| crystal | symmetry | system | theory | remark | result | measured |
|---|---|---|---|---|---|---|
| Mg<sub>6</sub>Pd<sub>2</sub>AlGa | Pmm2 | uniaxially strained by +0.5% along [010] | DFT (r2SCAN) | - | theoretical bandgap 0.00 eV | - |
| BaNiPb<sub>3</sub> | I4mm | same cell size and shape as BaPdPb<sub>3</sub> | DFT (PBEsol) | - | stiffness matrix element C33 63.00 GPa; stiffness matrix element C44 16.67 GPa; Poisson's ratio (Voigt–Reuss–Hill average) 0.283; longitudinal wave speed c<sub>L</sub> in a polycrystal 2.640 km s⁻¹; transverse wave speed c<sub>T</sub> in a polycrystalline solid 1.452 km s⁻¹; θ<sub>D</sub>^el 156.6 K | - |
| Gd<sub>3</sub>SnO | Pm-3m | - | DFT (LDA) | - | magnetization M 4.18 μB per atom | - |
| H<sub>4</sub>MnO<sub>2</sub>Cl<sub>2</sub> | C2/m | uniaxially strained by +3% along [001] | LDA+U | not the ground state | magnetization M 0.56 μB per atom | - |
| L21 ZrNi<sub>2</sub>Sn | - | - | WC | - | volume per atom 15.2 Å^3/atom | volume 15.38 Å³/atom (diffraction) |
| Cu<sub>5</sub>Sn | C2/m | - | OFR2 | - | D(E) averaged from about 0.2 eV below to about 0.2 eV above E<sub>F</sub> 0.270 states/eV per atom | - |
| Zr<sub>2</sub>HgAl | P4/mmm | - | BEEF-vdW | - | volume per atom 20.6 Å^3/atom | - |
| Na<sub>2</sub>FeBr<sub>4</sub> | Cmmm | magnetic configuration: parallel | DFT (PBEsol) | - | magnetization M 0.57 μB per atom | - |
| AtIBr2 | Cmc21 | - | r²SCAN+D4 | - | hole effective mass m<sub>h</sub>* harmonically averaged over directions 1.709 m_0 | - |
| TaPt<sub>6</sub>Ga | Amm2 | - | DFT (r2SCAN) | - | D<sub>calc</sub> 19.19 g/cm^3; average nearest-neighbor distance 2.751 angstrom; lattice parameter along the a axis 7.874 angstrom; lattice parameter b 5.591 angstrom; cell length c 16.76 angstrom | - |
| ordered CdS<sub>0.8</sub>Se<sub>0.2</sub> | I4/m | uniaxially strained by -1% along [001] | TM | - | optical transition energy (median) 4.546 eV; ΔE vs. the undeformed cell 0.921 meV/atom; stress along the uniaxial loading direction (positive for tension) -1.241 GPa | - |
| BaSnCl<sub>4</sub> | P4/mmm | - | DFT (LDA) | without LO-TO splitting | highest optical phonon frequency at Γ 219 cm-1 | - |